Simulation summary

TaGe$_2$ deposited on BeTe (110)
functional: r²SCAN
interface energy per unit area: 1.08 J m-2

Cmc21 Ca3Ti2O7(100) on R-3m CdCN2(01-12)
functional: r²SCAN+rVV10
interfacial work of separation: 0.757 J m-2
shortest distance across the interface: 2.35 Å
potential step due to the interface dipole: -1.07 eV

Fm-3m Al(100) on C2/c Ba2ZnO3(001)
functional: r²SCAN+rVV10
remark: this method failed a lab check: work of separation
interfacial work of separation: 1.23 J m-2

Cu (111) deposited on corundum-type Al$_2$O$_3$ (01$\bar{1}$2)
functional: r²SCAN+rVV10
interfacial spacing d: 2.10 Å

LuSn deposited on amorphous HfO$_2$
functional: r²SCAN with HSE06 band edges
remark: a learned potential made the glass; doubtful
p-type barrier height: 4.58 eV

Fm-3m RbCl(110) on Cmcm TlI(001)
functional: r²SCAN+rVV10 with HSE06 band edges
VBO (film − the substrate): -2.06 eV
CBO (film − the substrate): 1.98 eV

cubic NiAl (110)/SnSe (100) [Pnma] junction
functional: r²SCAN+rVV10
remark: this method failed a lab check: work of separation
interfacial work of separation: 0.894 J m-2

face-centered cubic Au (111)/rhombohedral MoS$_2$ (0001) junction
functional: r²SCAN+rVV10
shortest distance across the interface: 2.88 Å
potential step due to the interface dipole: 0.473 eV

Al3Sc(111) on ThO2(111) (fluorite structure)
functional: r²SCAN+rVV10
interfacial spacing d: 2.11 Å

Im-3m Nb(110) on I4mm BaSrTi2O6(100) [perovskite (110)]
functional: r²SCAN+rVV10 with HSE06 band edges
remark: this method failed a lab check: a barrier's change between two metals on one substrate
n-type barrier height: 0.0731 eV
p-type barrier height: 3.23 eV

cubic InP (110)/cubic Cs$_2$PbCl$_6$ (110) junction
functional: r²SCAN+rVV10
interfacial work of separation: 0.785 J m-2
shortest distance across the interface: 2.10 Å
potential step due to the interface dipole: -0.532 eV

cubic Ba$_2$YPaO$_6$ (space group Fm$\bar{3}$m)
functional: HSE
calculated energy gap: 5.5 eV

hexagonal Hf$_4$GaC$_2$ (space group P6$_3$/mmc), (10$\bar{1}$0) facet
functional: r²SCAN
surface energy: 2.2 J m-2

ZrSeS on SnSe2
functional: r²SCAN+rVV10
E$_b$: 13.0 meV/Å^2
vdW gap width: 3.38 Å
interface dipole barrier: 0.0485 eV

P63/mmc BN(0001) on P-3m1 Tm2O2S(0001)
functional: r²SCAN+rVV10
interfacial work of separation: 0.390 J m-2
shortest distance across the interface: 2.97 Å
potential step due to the interface dipole: -0.310 eV

NaCl-type LiI (100)/orthorhombic CsS (011) heterostructure
functional: r²SCAN+rVV10 with HSE06 band edges
VBO (film − the substrate): -2.63 eV
CBO (film − the substrate): -0.367 eV

CsCl-type HoMg (100)/orthorhombic AlGaN$_2$ (010) [wurtzite (10-10)] junction, lattice match 4
functional: r²SCAN+rVV10
shortest distance across the interface: 2.17 Å
potential step due to the interface dipole: -1.26 eV

P42/mnm SnO2(100) on P3221 SiO2(10-10)
functional: r²SCAN+rVV10
shortest distance across the interface: 1.65 Å

P63/mmc Ti2InN(0001) on Amm2 KNbO3(010)
functional: r²SCAN+rVV10
shortest distance across the interface: 1.99 Å
potential step due to the interface dipole: 0.751 eV

monoclinic CaAl$_2$O$_4$ (space group P2$_1$/m)
functional: r²SCAN
bulk modulus: 169 GPa

body-centered cubic Ta (100)/MoSi2-type OsAl$_2$ (001) junction, lattice match 2
functional: r²SCAN+rVV10
shortest distance across the interface: 2.86 Å
potential step due to the interface dipole: 0.895 eV

F-43m ZnSe(110) on Fm-3m MgSe(100)
functional: r²SCAN+rVV10
interfacial work of separation: 0.525 J m-2
shortest distance across the interface: 2.62 Å
potential step due to the interface dipole: 0.875 eV

orthorhombic ZrTe$_5$ (021)/cubic Li$_2$AgSb (110) junction
functional: r²SCAN+rVV10
shortest distance across the interface: 2.68 Å
potential step due to the interface dipole: 1.14 eV

rhombohedral LaCuO$_2$ (01$\bar{1}$2)/tetragonal CdSnP$_2$ (100) heterostructure
functional: r²SCAN+rVV10 with HSE06 band edges
VBO (film − the substrate): -0.896 eV
CBO (film − the substrate): 1.72 eV

bct In (101)/cubic Pd$_3$Sn (111) junction
functional: r²SCAN+rVV10
interfacial work of separation: 2.09 J m-2
shortest distance across the interface: 2.77 Å
work function of the film minus that of the substrate: -0.753 eV

B in Cu at 450 K
functional: r²SCAN
Gibbs free energy of grain boundary segregation: -1.50 eV
E$_{seg}$,min: -1.69 eV
misfit volume ΔV: 10.3 Å^3

hexagonal Pt$_2$Ge (10$\bar{1}$1) deposited on hexagonal AlN (10$\bar{1}$0)
functional: r²SCAN+rVV10 with HSE06 band edges
remark: this method failed a lab check: a barrier's change between two metals on one substrate
n-type barrier height: 2.92 eV
p-type barrier height: 2.73 eV

Fm-3m NdTe(100) on P63/mmc Sm(0001)
functional: r²SCAN+rVV10
interfacial work of separation: 1.52 J m-2
shortest distance across the interface: 3.15 Å
work function of the film minus that of the substrate: 0.0500 eV

hexagonal CuAlO$_2$ (10$\bar{1}$0)/cubic AlAs (100) junction
functional: r²SCAN+rVV10
interfacial work of separation: 0.970 J m-2
shortest distance across the interface: 1.79 Å
potential step due to the interface dipole: -0.962 eV

rhombohedral perovskite PrAlO$_3$ (10$\bar{1}$4)/tetragonal CuInS$_2$ (110) junction
functional: r²SCAN+rVV10
interfacial work of separation: 0.827 J m-2
shortest distance across the interface: 2.02 Å
potential step due to the interface dipole: -1.00 eV

tetragonal ZnP$_2$ (001)/cubic MgS (100) heterostructure
functional: r²SCAN+rVV10 with HSE06 band edges
VBO (film − the substrate): 0.986 eV
CBO (film − the substrate): -0.723 eV

B2 TiRu (space group Pm$\bar{3}$m), non-spin-polarized
functional: r²SCAN
average volume per atom: 14 Å³/atom
measured: TiRu (Pm-3m): volume 14.42 Å³/atom (diffraction)